Simulation summary

We ran r²SCAN on PtS (space group P42/mmc) and found that its calculated band gap is 0.69 eV. In experiments on it, the optical gap is 1.4 eV (at an unstated temperature, by diffuse reflectance).
We ran r²SCAN+SOC on InPt2Ca2(100) (space group C2/c) (t_film = 9.7 Å) and found that its work function is 3.27 eV.